DFT results

Zn7S4TeSe2 (space group Cm)
functional: PBEsol
volume: 21.2 A^3/atom

cubic ZrFeRhGa (space group F-43m), external pressure of 12 GPa
functional: PET-OMAD-S (machine-learned potential)
volume: 13.5 A^3/atom

PdNi2InSb (space group P3m1), at 7.5 GPa
functional: r²SCAN
volume: 15.6 A^3/atom

orthorhombic IrPtAl2 (space group Cmmm)
functional: N12
volume: 13.8 A^3/atom

8H-ZnS (space group P63mc), -2.4% biaxial strain in the (10-10) plane
functional: HSE06
volume: 19.4 A^3/atom
experimental value: unstrained ZnS (8-layer polytype, P63mc): volume = 19.71 Å³/atom (diffraction)

Al4PAs3 (space group Pmm2), -4.5% uniaxial strain along [001]
functional: LDA
volume: 21.5 A^3/atom

cubic MnRhCoSi (space group F-43m)
functional: OFR2
volume: 12.0 A^3/atom

rhombohedral Zr3TiF8 (space group R3m)
functional: PET-MAD-S 1.6+D3(BJ) (machine-learned potential)
volume: 13.4 A^3/atom

cubic TaNiSi (space group F-43m), external pressure of 5 GPa
functional: AM05
volume: 14.3 A^3/atom

monoclinic Ru2Co (space group C2/c)
functional: r²SCAN+rVV10
volume: 12.5 A^3/atom

orthorhombic PtAuCuIn (space group F222)
functional: r²SCAN
volume: 16.1 A^3/atom

trigonal Hg3S2Te (space group P3m1)
functional: r²SCAN-L
volume: 29.8 A^3/atom

monoclinic strontium stannate (space group C2/m)
functional: PET-OMat-S (machine-learned potential)
volume: 15.5 A^3/atom
experimental value: SrSnO3 (Pnma): volume = 13.13 Å³/atom (diffraction)

CsBiTe2 (space group R-3m)
functional: r²SCAN
volume: 41.5 A^3/atom

orthorhombic NBT (space group Pmm2)
functional: PBEsol
remark: doubtful: it relaxed to a cell whose proportions differ from the given one's by over 8%
volume: 12.1 A^3/atom

trigonal CaScAu2Ga2 (space group P-3m1), external pressure of 2 GPa
functional: r²SCAN
volume: 19.6 A^3/atom

cubic zirconium mononitride, under biaxial strain of +3% in the (111) plane
functional: LDA
volume: 12.0 A^3/atom
experimental value: unstrained ZrN (Fm-3m): volume = 11.99 Å³/atom (diffraction)

tialite (aluminium titanate)
functional: PET-MAD-S 1.6+D3(BJ) (machine-learned potential)
volume: 10.1 A^3/atom

TlSe-type InGaTe2 (space group I4/mcm), under biaxial strain of -1% in the (110) plane
functional: r²SCAN
volume: 30.5 A^3/atom

InAl2N3 (space group P-3m1)
functional: PET-OMat-S (machine-learned potential)
volume: 9.9 A^3/atom

tetragonal Ti3InZn2 (space group P4/mmm)
functional: r²SCAN
volume: 16.4 A^3/atom

monoclinic GeSi3C6 (space group Cm), external pressure of 5 GPa
functional: GFN1-xTB (tight binding)
remark: doubtful: it relaxed to a cell whose proportions differ from the given one's by over 8%
volume: 10.2 A^3/atom

monoclinic Y6SbAs3Se2 (space group C2)
functional: r²SCAN
volume: 25.3 A^3/atom

orthorhombic TiTaNi2Si2 (space group Amm2)
functional: HISS+SOC
volume: 13.3 A^3/atom